{"formula": "MnAu2Al", "sg": "Fm-3m", "case": "neutral Au vacancy, 32-atom cell, from the pure elements", "xc": "PET-OMat-S (machine-learned potential)", "defect formation energy [eV]": 0.89}
{"formula": "graphite (C)", "sg": "P63/mmc", "case": "sheet, 4 layers", "xc": "LDA", "remark": "doubtful", "work function [eV]": 4.60, "experimental value": "C (graphene, P63/mmc): work function = 4.5 eV (monolayer, UPS)"}
{"formula": "α-Ga2O3", "sg": "R-3c", "case": "(0001) surface, 13.4 Å film", "xc": "LDA", "remark": "doubtful: it includes the strain energy of another functional's geometry", "surface energy [J/m²]": 1.26}
{"formula": "(11-20) NiAgAl2 surface", "sg": "R3m", "case": "8.6 Å film", "xc": "r²SCAN", "computed band gap [eV]": 0.00}
{"formula": "CdZnSe2", "sg": "P-4m2", "case": "neutral Zn-on-Cd antisite, 32-atom cell, from the pure elements", "xc": "LDA", "remark": "doubtful: it includes the strain energy of another functional's geometry", "defect formation energy [eV]": -0.19}
{"formula": "TaNb2W3C5", "sg": "Cm", "xc": "GGA-PBEsol", "density [g/cm³]": 12.89, "mean distance to the nearest neighbour [Å]": 2.114, "lattice constant a [Å]": 5.383, "lattice constant b [Å]": 9.343, "lattice constant c [Å]": 5.337, "β of the conventional cell [°]": 110.1}
{"formula": "(100) TaTiSi2 surface", "sg": "Cmmm", "case": "3.6 Å film", "xc": "PET-OMat-S (machine-learned potential)", "surface energy [J/m²]": 1.89}
{"formula": "(110) TiTaRu2 surface", "sg": "P4/mmm", "case": "8.8 Å film", "xc": "GGA-PBEsol", "remark": "doubtful: it includes the strain energy of another functional's geometry", "surface energy [J/m²]": 2.55}